First-principles data

According to optB88-vdW, Ga2AlN2P (Imm2) (+1.6% biaxial strain in the (001) plane) has a computed Eg of 0.4 eV.
According to r2SCAN+SOC, TaCu2 (P63/mmc) has an atomic volume of 14 A^3/atom.
At the LDA level, Y4Au3Cd (P4/mmm) shows an electronic density of states near the Fermi level (within about 0.2 eV) of 0.697 states/eV per atom.
At the HSEsol level, SrN2 (C2/c) shows an electronic density of states near the Fermi level (within about 0.2 eV) of 0.376 states/eV per atom.
At the LDA level, MgB2GeN4 (I-42m) (remark: doubtful) shows a directional harmonic mean hole mass ⟨1/mh*⟩⁻¹ of 0.695 m_e.
At the GAM level, Hg3ZnSe4 (I-42m) shows an atomic volume of 31 A^3/atom.
According to r2SCAN, InGa4Al3As8 (R3m) (remark: without LO-TO splitting) has a highest-frequency Γ mode without LO–TO splitting of 382 cm⁻¹.
At the r2SCAN level, Mg3CdPd6Si2 (R3m) shows an electronic density of states near the Fermi level (within about 0.4 eV) of 0.253 states/eV per atom and an ω_max(Γ) of the simulation cell of 424.6 cm⁻¹.
At the TASK level, Cs2SrCaCl6 (Fm-3m) shows a conduction-band effective mass of 0.87 m_e.
At the PBEsol level, Gd2BiO2 (I4/mmm) (remark: without LO-TO splitting) shows a highest-frequency Γ mode without LO–TO splitting of 505 cm⁻¹.
At the PET-OMAD-S (machine-learned potential) level, RbBe3ZnPAs2 (Pmm2) (remark: without LO-TO splitting) shows a highest-frequency Γ mode without LO–TO splitting of 508 cm⁻¹.
At the PBEsol level, Ca2ZnNi2 (Immm) (+1.6% (100) biaxial strain) shows a lowest zone-centre optic mode frequency (negative when imaginary) of 119.0 cm⁻¹.
At the r2SCAN level, Fr2CdTe2 (Ibam) (on the lattice of Fr2ZnTe2) shows a static dielectric constant κ of 8.
At the EAM (force field) level, CoPt2Ni (P2/m) shows a bulk modulus K of 222 GPa.
At the r2SCAN level, Sn3SiGe4 (Amm2) shows an a-axis length of 4.231 angstrom, a lattice parameter b of 8.464 angstrom, a c of 12.03 angstrom, a mass per unit volume of 5.202 g/cc, a nearest-neighbor distance averaged over all atoms of 2.535 angstrom and a shortest Si–neighbor distance in the first coordination shell of 2.518 angstrom.
At the HSE06 level, alpha-cristobalite GeO2 (+0.75% axial strain in the [100] direction) shows a computed minimum direct energy gap of 5.542 eV. Experimentally, unstrained GeO2 (rutile, P42/mnm) has an optical gap of 5.35 eV (direct-allowed transition).
According to MACE-MPA-0 (machine-learned potential), Cd6S5Se (P-3m1) has a G_VRH of 29.59 GPa, a VRH Young's modulus of 77.59 GPa, a C11 of 106.7 GPa, a C12 of 48.44 GPa, a C13 of 49.51 GPa and a C33 of 107.2 GPa.
At the HSE06 level, 4H-Ag (uniaxial [11-20] strain of +2.4%, laterally clamped) shows a computed Eg of 0.0 eV. Measurements on unstrained Ag (phase not stated) find a band gap of 0 eV (a metal, no gap).
At the evGW0@r2SCAN level, ZrTiSi2O8 (Immm) shows a computed Eg of 3.5 eV.
At the rVV10 level, Te2O2I7F (P1) shows a ΔHf of -0.7 eV/atom.
At the HSEsol+SOC level, Ga2SnS (I-42d) shows a conduction-band effective mass of 0.07 m_e.
According to optB86b-vdW, CaLaNi (Cmcm) has an electronic density of states near the Fermi level (within about 0.2 eV) of 0.906 states/eV per atom.
According to LDA, CsCP (R3m) has a G_VRH of 2.35 GPa, a VRH Young's modulus of 6.60 GPa, an ω_max(Γ) of the simulation cell of 1220 cm⁻¹, a Voigt-Reuss-Hill Poisson ratio ν_VRH of 0.405, a polycrystalline longitudinal sound velocity of 2.328 km s⁻¹ and a polycrystalline transverse sound velocity of 0.931 km s⁻¹.
According to r2SCAN, LiAgS (F-43m) has a computed Eg of 0.7 eV.
At the LDA level, Y4AlGaSi4 (C2/m) shows an atomic volume of 19 A^3/atom.
According to GW (G0W0 from r2SCAN), SbNTe (P21/c) (+1% (001) biaxial strain) (remark: doubtful: the cells may differ in a second way, such as a distortion that only some of them made, so their differences needn't come from the stated change) has a computed Eg of 1.6 eV.
According to HSE06, KLiO (Cmce) (+2.25% [100]/[010] shear strain) has a computed Eg of 4.1 eV.
According to TM, Ca3AsIBr2 (P4/mmm) has a ΔHf of -1.8 eV/atom.
According to r2SCAN+rVV10, PtPdSe4 (P21/c) has a lowest zone-centre optic mode frequency (negative when imaginary) of 11.93 cm⁻¹.
According to PBEsol, Zr3Ti3Ge2As (P-62m) (+2% (0001) biaxial strain) has a lowest zone-centre optic mode frequency (negative when imaginary) of 133.9 cm⁻¹.
At the GW (G0W0 from HSE06) level, PbH2CdO2Cl2 (P3m1) shows a computed Eg of 4.2 eV.
At the PBEsol level, Au3Li (Pm-3m) shows an atomic volume of 16 A^3/atom. In the lab, it shows a volume of 15.68 Å³/atom (diffraction).